First-principles data

Compound & Symmetry & System & Method & Volume per atom [A^3/atom] & experimental value \\
\hline
ZrGeO$_4$ & P4/nbm & -1% isotropic strain within the (001) plane & PET-OMAD-S (machine-learned potential) & 10.1 & unstrained ZrGeO4 (I41/a): volume = 10.41 Å³/atom (diffraction) \\
OsAsSe & P21/c & - & PET-OMat-S (machine-learned potential) & 18.2 & - \\
Ni$_2$CuIn$_2$ & P3m1 & - & LDA & 15.0 & - \\
4H hexagonal Ag & - & uniaxial strain ∥ [11$\bar{2}$0]: -1% & LDA & 16.0 & unstrained Ag (P63/mmc): volume = 18.04 Å³/atom (diffraction) \\
CrS$_2$ & Fmm2 & - & vdW-DF-cx & 15.9 & - \\
MgCd$_4$S$_3$Se$_2$ & R3m & - & PBEsol & 25.7 & - \\
VTi$_2$Si$_2$C$_5$ & P3m1 & - & HSE06 & 11.5 & - \\
Nb2MoWPt2Al10 & Fmm2 & - & PBEsol & 15.2 & - \\